Computed values

Mg2TiO4 (space group P4122) | DFT-HSE06 | calculated least direct gap: 5.24 eV
orthorhombic SrLaSiO3N (space group Pnma) | SCAN | calculated least direct gap: 3.53 eV
rhombohedral Li4Sr2BiSbI2 (space group R3m) | HSE06+D3 | calculated least direct gap: 2.64 eV | calculated band gap with spin-orbit coupling: 0.99 eV | density: 4.69 g/cm³ | energy above competing phases: 33 meV/atom
Ba11As4Se5 (space group P1) | DFT-r2SCAN | calculated least direct gap: 1.61 eV
trigonal Sc2O2Se (space group P-3m1) | DFT-HSE06 | calculated least direct gap: 2.92 eV | calculated band gap with spin-orbit coupling: 1.95 eV
orthorhombic Ti3O3N2 (space group Amm2) | DFT-HSE06 | calculated least direct gap: 2.90 eV | density: 4.06 g/cm³ | energy above competing phases: 3 meV/atom
rhombohedral TlInP2 (space group R3m) | DFT-HSE06 | calculated least direct gap: 0.26 eV | calculated band gap with spin-orbit coupling: 0.21 eV
orthorhombic CsGdF4 (space group Cmcm) | DFT-HSE06 | calculated least direct gap: 8.16 eV
hexagonal gallium borate (space group P6322) | DFT-HSE06 | calculated least direct gap: 5.80 eV | calculated band gap with spin-orbit coupling: 5.11 eV | density: 4.89 g/cm³ | energy above competing phases: 83 meV/atom
Cs3AsO3 (space group R-3c) | r2SCAN0 | calculated least direct gap: 4.23 eV | calculated band gap with spin-orbit coupling: 4.15 eV | density: 4.57 g/cm³ | energy above competing phases: 66 meV/atom
trigonal silicon carbide (space group P3) | DFT-HSE06 | calculated least direct gap: 3.63 eV [experimental value: SiC (3C, F-43m): smallest direct gap 6.0 eV (298 K)]
trigonal Ba6OSe2F6 (space group P-31m) | DFT-HSE06 | calculated least direct gap: 4.37 eV
monoclinic K2MgSn (space group P21/m) | DFT-HSE06 | calculated least direct gap: 0.30 eV | calculated band gap with spin-orbit coupling: 0.24 eV
olivine-type magnesium thioaluminate | DFT-HSE06 | calculated least direct gap: 4.10 eV | density: 2.56 g/cm³ | energy above competing phases: -32 meV/atom [experimental value: band gap 4.33 eV (single crystal, 13 K, optical absorption)]
La4Pd2ThTe8 (space group Pm) | DFT-HSE06 | calculated least direct gap: 0.54 eV
Sn3GeO8 (space group P2) | DFT-HSE06 | calculated least direct gap: 3.17 eV | calculated band gap with spin-orbit coupling: 3.15 eV